When InB3P2Sb2 (P3m1) is calculated with HSE06, the calculated VBM–CBM gap is 0.0 eV.
When K2Na2HfTe4 (C222) is calculated with r2SCAN, the calculated VBM–CBM gap is 2.3 eV.
When ZrTiS4Br3Cl (P1) is calculated with HSE06+D3(BJ), the calculated VBM–CBM gap is 2.0 eV.
We ran r2SCAN on Rh5Ni (P4/mmm) and found that its calculated VBM–CBM gap is 0.0 eV.
When Co4P4SeS3 (R3) ((10-10) in-plane biaxial strain of -1.2%) is calculated with mBEEF, the calculated VBM–CBM gap is 1.4 eV.
We ran HSE12s on WMoSn (I4/mmm) ((001) in-plane biaxial strain of -1%) and found that its calculated VBM–CBM gap is 0.0 eV.
We ran HSE06 on ordered Sr0.5Ca0.5O (I41/amd) (uniaxial strain ε = -1.5% along [110]) and found that its calculated VBM–CBM gap is 5.0 eV.
When NbSnS2Se2 (P-3m1) ((0001) in-plane biaxial strain of -2.4%) is calculated with HSE06+D3(BJ), the calculated VBM–CBM gap is 0.0 eV.
When Y6Pt3AlGa2 (C2) is calculated with PBEsol, the calculated VBM–CBM gap is 0.0 eV.
We ran HSE06 on Sc2HfPt3 (Immm) and found that its calculated VBM–CBM gap is 0.0 eV.
We ran HSE06 on Cd3Mg3Se5Te (P3m1) and found that its calculated VBM–CBM gap is 1.8 eV.
We ran r2SCAN on CsLuInF7 (Amm2) and found that its calculated VBM–CBM gap is 5.1 eV.
We ran DD-RSH-CAM on ordered Ga0.25Al0.75Sb (Cm) and found that its calculated VBM–CBM gap is 1.0 eV.
We ran PBEsol on SrSc2HfO6 (P-3m1) and found that its calculated VBM–CBM gap is 3.2 eV.
When Ca2NiPtGa (Imm2) (under 4.5 GPa) is calculated with r2SCAN, the calculated VBM–CBM gap is 0.0 eV.
When BeZnS2 (P3m1) (uniaxial strain ε = -3% along [1-100]) is calculated with HSE06, the calculated VBM–CBM gap is 3.9 eV.
We ran PBEsol on InAlB2N4 (I-42m) and found that its calculated VBM–CBM gap is 2.7 eV.
We ran PBEsol+D3(BJ) on Al3Ga2Sb2As3 (Cm) ((001) in-plane biaxial strain of +0.5%) and found that its calculated VBM–CBM gap is 0.8 eV.
We ran HSE06 on KO3At (R3c) and found that its calculated VBM–CBM gap is 2.7 eV.
When β-BaZn2P2 is calculated with HSE06, the calculated VBM–CBM gap is 0.6 eV.
When rock-salt SnS is calculated with MS0 (remark: doubtful: the cell's symmetry or starting geometry may have kept it from a lower structure), the calculated VBM–CBM gap is 0.0 eV. Measurements on SnS (Pnma) find a band gap of 1.01 eV (powder, diffuse reflectance spectroscopy).
We ran HSE06 on SrAgP (P-6m2) (in the unit cell of SrPdP) and found that its calculated VBM–CBM gap is 0.0 eV.
When YPtAg (Cmcm) is calculated with r2SCAN+rVV10, the calculated VBM–CBM gap is 0.0 eV.
We ran HSE06 on CaLuZn4 (F-43m) and found that its calculated VBM–CBM gap is 0.0 eV.